{"formula": "Cu6SrO4", "sg": "Pbcn, orthorhombic", "case": "temperature: 300", "xc": "Boltzmann equation in PET-MAD, on a structure that the potential relaxed and DFT didn't", "mean lattice thermal conductivity at 300 K by the Boltzmann equation in a learned potential [W/(m K)]": 1.20, "lattice thermal conductivity in its best direction at 300 K by the Boltzmann equation in a learned potential [W/(m K)]": 1.42, "lattice thermal conductivity in its worst direction at 300 K by the Boltzmann equation in a learned potential [W/(m K)]": 0.95, "ratio of the best direction's lattice thermal conductivity to the worst's at 300 K by the Boltzmann equation in a learned potential": 1.48, "mean lattice thermal conductivity with one isotope of each element at 300 K by the Boltzmann equation in a learned potential [W/(m K)]": 1.20, "mean width of the phonons, as a share of their frequency, at 300 K by the Boltzmann equation in a learned potential [%]": 3.66}
{"formula": "NaK2P", "sg": "R3m, rhombohedral", "case": "temperature: 300", "xc": "Boltzmann equation in PET-MAD, on a structure that the potential relaxed and DFT didn't", "mean lattice thermal conductivity at 300 K by the Boltzmann equation in a learned potential [W/(m K)]": 0.94, "lattice thermal conductivity in its best direction at 300 K by the Boltzmann equation in a learned potential [W/(m K)]": 1.13, "lattice thermal conductivity in its worst direction at 300 K by the Boltzmann equation in a learned potential [W/(m K)]": 0.58, "ratio of the best direction's lattice thermal conductivity to the worst's at 300 K by the Boltzmann equation in a learned potential": 1.94, "mean lattice thermal conductivity with one isotope of each element at 300 K by the Boltzmann equation in a learned potential [W/(m K)]": 0.94, "mean width of the phonons, as a share of their frequency, at 300 K by the Boltzmann equation in a learned potential [%]": 6.68}
{"formula": "SmS2", "sg": "P21/c, monoclinic", "case": "temperature: 300", "xc": "Boltzmann equation in PET-OMat, on a structure that the potential relaxed and DFT didn't", "mean lattice thermal conductivity at 300 K by the Boltzmann equation in a learned potential [W/(m K)]": 2.69, "lattice thermal conductivity in its best direction at 300 K by the Boltzmann equation in a learned potential [W/(m K)]": 2.95, "lattice thermal conductivity in its worst direction at 300 K by the Boltzmann equation in a learned potential [W/(m K)]": 2.34, "ratio of the best direction's lattice thermal conductivity to the worst's at 300 K by the Boltzmann equation in a learned potential": 1.26, "mean lattice thermal conductivity with one isotope of each element at 300 K by the Boltzmann equation in a learned potential [W/(m K)]": 2.73, "mean width of the phonons, as a share of their frequency, at 300 K by the Boltzmann equation in a learned potential [%]": 1.98}
{"formula": "CuCrS2", "sg": "R3m", "case": "temperature: 300", "xc": "Boltzmann equation in PET-OMat, on a structure that the potential relaxed and DFT didn't", "mean lattice thermal conductivity at 300 K by the Boltzmann equation in a learned potential [W/(m K)]": 2.30, "lattice thermal conductivity in its best direction at 300 K by the Boltzmann equation in a learned potential [W/(m K)]": 2.60, "lattice thermal conductivity in its worst direction at 300 K by the Boltzmann equation in a learned potential [W/(m K)]": 1.70, "ratio of the best direction's lattice thermal conductivity to the worst's at 300 K by the Boltzmann equation in a learned potential": 1.53, "mean lattice thermal conductivity with one isotope of each element at 300 K by the Boltzmann equation in a learned potential [W/(m K)]": 2.30, "mean width of the phonons, as a share of their frequency, at 300 K by the Boltzmann equation in a learned potential [%]": 7.70}
{"formula": "PtTiGe", "sg": "F-43m, cubic", "case": "temperature: 300", "xc": "Boltzmann equation in PET-MAD, on a structure that the potential relaxed and DFT didn't", "mean lattice thermal conductivity at 300 K by the Boltzmann equation in a learned potential [W/(m K)]": 26.83, "lattice thermal conductivity in its best direction at 300 K by the Boltzmann equation in a learned potential [W/(m K)]": 26.83, "lattice thermal conductivity in its worst direction at 300 K by the Boltzmann equation in a learned potential [W/(m K)]": 26.83, "ratio of the best direction's lattice thermal conductivity to the worst's at 300 K by the Boltzmann equation in a learned potential": 1.00, "mean lattice thermal conductivity with one isotope of each element at 300 K by the Boltzmann equation in a learned potential [W/(m K)]": 27.58, "mean width of the phonons, as a share of their frequency, at 300 K by the Boltzmann equation in a learned potential [%]": 0.46}
{"formula": "Hf7CeO16", "sg": "P1, triclinic", "case": "temperature: 300", "xc": "Boltzmann equation in PET-OMat, on a structure that the potential relaxed and DFT didn't", "mean lattice thermal conductivity at 300 K by the Boltzmann equation in a learned potential [W/(m K)]": 4.42, "lattice thermal conductivity in its best direction at 300 K by the Boltzmann equation in a learned potential [W/(m K)]": 5.15, "lattice thermal conductivity in its worst direction at 300 K by the Boltzmann equation in a learned potential [W/(m K)]": 3.62, "ratio of the best direction's lattice thermal conductivity to the worst's at 300 K by the Boltzmann equation in a learned potential": 1.42, "mean lattice thermal conductivity with one isotope of each element at 300 K by the Boltzmann equation in a learned potential [W/(m K)]": 4.43, "mean width of the phonons, as a share of their frequency, at 300 K by the Boltzmann equation in a learned potential [%]": 2.47}
{"formula": "Pt2Y2O7", "sg": "Fd-3m, cubic", "case": "temperature: 300, grain: 50", "xc": "Boltzmann equation in PET-MAD, on a structure that the potential relaxed and DFT didn't", "mean lattice thermal conductivity at 300 K by the Boltzmann equation in a learned potential [W/(m K)]": 21.58, "lattice thermal conductivity in its best direction at 300 K by the Boltzmann equation in a learned potential [W/(m K)]": 21.58, "lattice thermal conductivity in its worst direction at 300 K by the Boltzmann equation in a learned potential [W/(m K)]": 21.58, "ratio of the best direction's lattice thermal conductivity to the worst's at 300 K by the Boltzmann equation in a learned potential": 1.00, "mean lattice thermal conductivity with one isotope of each element at 300 K by the Boltzmann equation in a learned potential [W/(m K)]": 21.62, "mean width of the phonons, as a share of their frequency, at 300 K by the Boltzmann equation in a learned potential [%]": 1.14}
{"formula": "K2LiAsO4", "sg": "Pbca", "case": "temperature: 300", "xc": "Boltzmann equation in PET-MAD, on a structure that the potential relaxed and DFT didn't", "mean lattice thermal conductivity at 300 K by the Boltzmann equation in a learned potential [W/(m K)]": 0.67, "lattice thermal conductivity in its best direction at 300 K by the Boltzmann equation in a learned potential [W/(m K)]": 0.69, "lattice thermal conductivity in its worst direction at 300 K by the Boltzmann equation in a learned potential [W/(m K)]": 0.65, "ratio of the best direction's lattice thermal conductivity to the worst's at 300 K by the Boltzmann equation in a learned potential": 1.05, "mean lattice thermal conductivity with one isotope of each element at 300 K by the Boltzmann equation in a learned potential [W/(m K)]": 0.68, "mean width of the phonons, as a share of their frequency, at 300 K by the Boltzmann equation in a learned potential [%]": 7.70}
{"formula": "AgSbS2", "sg": "C2/c", "case": "temperature: 300", "measured": "AgSbS2 (alloy, Fm-3m): thermal conductivity = 0.4 W/(m K) (300 K)", "xc": "Boltzmann equation in PET-MAD, on a structure that the potential relaxed and DFT didn't", "mean lattice thermal conductivity at 300 K by the Boltzmann equation in a learned potential [W/(m K)]": 0.63, "lattice thermal conductivity in its best direction at 300 K by the Boltzmann equation in a learned potential [W/(m K)]": 0.82, "lattice thermal conductivity in its worst direction at 300 K by the Boltzmann equation in a learned potential [W/(m K)]": 0.47, "ratio of the best direction's lattice thermal conductivity to the worst's at 300 K by the Boltzmann equation in a learned potential": 1.76, "mean lattice thermal conductivity with one isotope of each element at 300 K by the Boltzmann equation in a learned potential [W/(m K)]": 0.63, "mean width of the phonons, as a share of their frequency, at 300 K by the Boltzmann equation in a learned potential [%]": 4.50}
{"formula": "CuGaGe2P4", "sg": "I-42m", "case": "temperature: 300", "xc": "Boltzmann equation in PET-MAD, on a structure that the potential relaxed and DFT didn't", "mean lattice thermal conductivity at 300 K by the Boltzmann equation in a learned potential [W/(m K)]": 37.59, "lattice thermal conductivity in its best direction at 300 K by the Boltzmann equation in a learned potential [W/(m K)]": 38.19, "lattice thermal conductivity in its worst direction at 300 K by the Boltzmann equation in a learned potential [W/(m K)]": 36.41, "ratio of the best direction's lattice thermal conductivity to the worst's at 300 K by the Boltzmann equation in a learned potential": 1.05, "mean lattice thermal conductivity with one isotope of each element at 300 K by the Boltzmann equation in a learned potential [W/(m K)]": 39.77, "mean width of the phonons, as a share of their frequency, at 300 K by the Boltzmann equation in a learned potential [%]": 0.86}
{"formula": "V8Al2ScB11O33", "sg": "P321, trigonal", "case": "temperature: 300", "xc": "Boltzmann equation in PET-OMat, on a structure that the potential relaxed and DFT didn't", "mean lattice thermal conductivity at 300 K by the Boltzmann equation in a learned potential [W/(m K)]": 13.27, "mean lattice thermal conductivity with one isotope of each element at 300 K by the Boltzmann equation in a learned potential [W/(m K)]": 13.40, "mean width of the phonons, as a share of their frequency, at 300 K by the Boltzmann equation in a learned potential [%]": 0.82, "share of the lattice thermal conductivity that is tunnelling between modes at 300 K by the Boltzmann equation in a learned potential [%]": 7.05, "share of the heat-carrying phonons' scattering that is by four-phonon collisions at 300 K by the Boltzmann equation in a learned potential [%]": 3.4, "free path beyond which half of the heat is carried at 300 K by the Boltzmann equation in a learned potential [nm]": 37.5}
{"formula": "Ca3Al2Si2Te2", "sg": "R-3m", "case": "temperature: 300", "xc": "Boltzmann equation in PET-MAD, on a structure that the potential relaxed and DFT didn't", "mean lattice thermal conductivity at 300 K by the Boltzmann equation in a learned potential [W/(m K)]": 4.42, "lattice thermal conductivity in its best direction at 300 K by the Boltzmann equation in a learned potential [W/(m K)]": 4.94, "lattice thermal conductivity in its worst direction at 300 K by the Boltzmann equation in a learned potential [W/(m K)]": 3.38, "ratio of the best direction's lattice thermal conductivity to the worst's at 300 K by the Boltzmann equation in a learned potential": 1.46, "mean lattice thermal conductivity with one isotope of each element at 300 K by the Boltzmann equation in a learned potential [W/(m K)]": 4.53, "mean width of the phonons, as a share of their frequency, at 300 K by the Boltzmann equation in a learned potential [%]": 1.07}
{"formula": "Be6SiS8", "sg": "P-42m, tetragonal", "case": "temperature: 300", "xc": "Boltzmann equation in PET-MAD, on a structure that the potential relaxed and DFT didn't", "mean lattice thermal conductivity at 300 K by the Boltzmann equation in a learned potential [W/(m K)]": 31.01, "mean lattice thermal conductivity with one isotope of each element at 300 K by the Boltzmann equation in a learned potential [W/(m K)]": 32.94, "mean width of the phonons, as a share of their frequency, at 300 K by the Boltzmann equation in a learned potential [%]": 0.37, "share of the lattice thermal conductivity that is tunnelling between modes at 300 K by the Boltzmann equation in a learned potential [%]": 2.46, "share of the heat-carrying phonons' scattering that is by four-phonon collisions at 300 K by the Boltzmann equation in a learned potential [%]": 4.6, "free path beyond which half of the heat is carried at 300 K by the Boltzmann equation in a learned potential [nm]": 101.6}
{"formula": "IrRhTiHfLi2GeSi", "sg": "R3m, rhombohedral", "case": "temperature: 300", "xc": "Boltzmann equation in PET-OMat, on a structure that the potential relaxed and DFT didn't", "mean lattice thermal conductivity at 300 K by the Boltzmann equation in a learned potential [W/(m K)]": 8.47, "lattice thermal conductivity in its best direction at 300 K by the Boltzmann equation in a learned potential [W/(m K)]": 9.30, "lattice thermal conductivity in its worst direction at 300 K by the Boltzmann equation in a learned potential [W/(m K)]": 6.81, "ratio of the best direction's lattice thermal conductivity to the worst's at 300 K by the Boltzmann equation in a learned potential": 1.36, "mean lattice thermal conductivity with one isotope of each element at 300 K by the Boltzmann equation in a learned potential [W/(m K)]": 8.58, "mean width of the phonons, as a share of their frequency, at 300 K by the Boltzmann equation in a learned potential [%]": 0.81}
{"formula": "HgAs2O6", "sg": "P-31m, trigonal", "case": "temperature: 300", "xc": "Boltzmann equation in PET-MAD, on a structure that the potential relaxed and DFT didn't", "mean lattice thermal conductivity at 300 K by the Boltzmann equation in a learned potential [W/(m K)]": 8.18, "lattice thermal conductivity in its best direction at 300 K by the Boltzmann equation in a learned potential [W/(m K)]": 10.52, "lattice thermal conductivity in its worst direction at 300 K by the Boltzmann equation in a learned potential [W/(m K)]": 3.50, "ratio of the best direction's lattice thermal conductivity to the worst's at 300 K by the Boltzmann equation in a learned potential": 3.00, "mean lattice thermal conductivity with one isotope of each element at 300 K by the Boltzmann equation in a learned potential [W/(m K)]": 8.21, "mean width of the phonons, as a share of their frequency, at 300 K by the Boltzmann equation in a learned potential [%]": 1.12}
{"formula": "Mo3IrAlO8", "sg": "P63mc, hexagonal", "case": "temperature: 300", "xc": "Boltzmann equation in PET-MAD, on a structure that the potential relaxed and DFT didn't", "mean lattice thermal conductivity at 300 K by the Boltzmann equation in a learned potential [W/(m K)]": 17.43, "lattice thermal conductivity in its best direction at 300 K by the Boltzmann equation in a learned potential [W/(m K)]": 19.32, "lattice thermal conductivity in its worst direction at 300 K by the Boltzmann equation in a learned potential [W/(m K)]": 13.67, "ratio of the best direction's lattice thermal conductivity to the worst's at 300 K by the Boltzmann equation in a learned potential": 1.41, "mean lattice thermal conductivity with one isotope of each element at 300 K by the Boltzmann equation in a learned potential [W/(m K)]": 17.91, "mean width of the phonons, as a share of their frequency, at 300 K by the Boltzmann equation in a learned potential [%]": 0.78}